Calculated properties

Calculations on Fr2LuAgI6 in Fm-3m with r²SCAN yield a harmonic average of the effective mass of holes over crystal directions of 0.560 mₑ and a highest Γ-point phonon frequency of the simulation cell of 135.3 1/cm. Calculations on BaSe2S in P-421m with HISS yield a computed E_g of 2.39 eV. With r²SCAN, we obtain for MgHgO2 in R-3m, rhombohedral (at 8 gigapascals) a computed E_g of 2.11 eV. With HSE06, we obtain for LiBeSb in P63mc, hexagonal a computed E_g of 1.34 eV. Calculations on AgCu4Al3 in P3m1, trigonal with PBEsol (remark: without LO-TO splitting) yield a highest-frequency Γ mode without LO–TO splitting of 319 1/cm. Calculations on AlOCl in Pmmn with HSE06+D3(BJ) yield a computed E_g of 7.63 eV. Calculations on B2 FeV (-3% biaxial (001) strain at constant perpendicular cell length) with LDA yield a net magnetization of 0.31 μ_B/atom. Measurements on unstrained FeV (Pm-3m) find a saturation moment per atom of 0.41 μB (saturation magnetisation). Calculations on TiPtGa in P63/mmc, hexagonal with optB88-vdW (remark: without LO-TO splitting) yield a highest-frequency Γ mode without LO–TO splitting of 266 1/cm. Calculations on GaAl4P2As3 in I-4m2, tetragonal (+1.5% [110] uniaxial strain, lateral dimensions fixed) with LAK yield a computed smallest valence-to-conduction band gap at the same k-point of 2.131 eV. Calculations on ZnZr in P4/nmm with r²SCAN yield a V/N of 18.6 Å3/atom. In experiments on ZnZr (Pm-3m), the volume is 18.56 Å³/atom (diffraction). Calculations on Mg5S4Se in R3m, rhombohedral with MACE-MPA-0 (machine-learned potential) yield a formation energy per atom of -1.38 eV atom⁻¹. With HSE06, we obtain for Cu2SnGaP4 in I-4 a computed E_g of 0.00 eV. With WC, we obtain for Ca2Y4SO7 in R3m, rhombohedral an electron effective mass of 0.73 mₑ. With PET-OMAD-S (machine-learned potential), we obtain for Ga4Al2As3P3 in P3m1, trigonal a wavenumber of the lowest-lying optical phonon at the Brillouin zone centre (negative if imaginary) of 39.35 1/cm, an isotropic average of the lattice thermal conductivity tensor at 300 K of 29.07 W/m·K, a lattice contribution to the thermal conductivity normal to the c axis at 300 K of 33.70 W/m·K, a lattice thermal conductivity in the c direction at 300 K of 19.80 W/m·K and a direction-averaged lattice contribution to the thermal conductivity at 300 K with every element isotopically pure of 29.67 W/m·K. With r²SCAN, we obtain for WVC2 in Amm2 a ρ(300 K) of 69.6 micro-ohm cm. With rVV10, we obtain for Bi2OSe2 in C2/m, monoclinic a harmonic average of the effective mass of holes over crystal directions of 1.373 mₑ, a polycrystalline shear modulus in the Voigt-Reuss-Hill approximation of 11.65 GPa, a modulus of elasticity (Hill average) of 30.78 GPa and a Hill-averaged Poisson ratio of 0.322.